| compound | symmetry | case | method | remark | result | measured |
|---|---|---|---|---|---|---|
| Pd₂Te(001) surface | I4/mmm | 4.1 Å film | PBEsol | doubtful | average DOS within approximately ±0.2 eV of the Fermi level 0.451 states/eV per atom | - |
| reidite (zirconium orthosilicate) | I4₁/a | - | PBEsol | - | bulk modulus K 244 GPa | ZrSiO4 (zircon, I41/amd): bulk modulus 224.9 GPa (single crystal, 300 K, single-crystal X-ray diffraction in diamond-anvil cell) |
| CsZnAs | P-6m2 | (11-20) surface, 10.6 Å film | PBEsol | - | theoretical Eg^dir 1.112 eV | - |
| CaGa₄O₇ | C2/c | - | LC-ωPBE | - | theoretical largest spacing between adjacent energy levels near the Fermi level 10.09 eV; theoretical energy separation between the highest filled and lowest empty states 10.09 eV | - |
| LaY₂Fe₄Ni₅ | C2 | - | BEEF-vdW | - | theoretical Eg 0.0 eV | - |
| sodium trifluorocuprate(100) surface | Pnma | 8.3 Å film | PBEsol | - | electron work function 6.3 eV | - |
| Sc₂Ni₃Sn₂ | R3m | neutral Ni vacancy (11-fold site), 28-atom cell, from the pure elements | PBEsol | - | formation energy 0.8 eV | - |
| In₄GeS₃(100) surface | Pmmn | 5.5 Å film | r2SCAN | - | electron affinity χ 4.0 eV | - |